How well do first-principles methods describe Y4Ni6Al23 (C2/m)?

### Formation energy
| source | value | notes |
|---|---|---|
| DFT (r2SCAN) | -0.541 eV/atom | calculated |
| lab | -1670 kJ/mol, or -0.5244 eV/atom | formation enthalpy, high-temperature direct synthesis calorimetry |